Calculated properties

With WC, we obtain for CsAu3Se2 (No. 164) a cell volume per atom of 30 Å³ per atom. In the lab, CsAu3Se2 (P-3m1) shows a volume of 29.64 Å³/atom (diffraction).